AlNbO4 (space group #13) by HISS -> shear modulus (Hill average) 107.2 GPa, Young's modulus (Hill average) 279.6 GPa, highest zone-centre vibration of the computed cell 887.9 cm⁻¹, Poisson's ratio (Hill average) 0.304, longitudinal speed of sound in a polycrystal 8.581 km/s, transverse speed of sound in a polycrystal 4.556 km/s
Eu2FeH6 (space group #225), +1% biaxial strain in the (001) plane, other dimensions held by PBEsol -> largest spin moment on one atom 6.558 μB, energy relative to the unstrained cell 0.772 meV/atom, mean in-plane stress, positive in tension 1.568 GPa
Mo2SnN (space group R3m) by OFR2 -> calculated band gap 0.00 eV
ScAlCO (space group #166) by PBEsol -> volume 11.5 Å³/atom; vs experiment: volume = 11.55 Å³/atom (293 K, diffraction)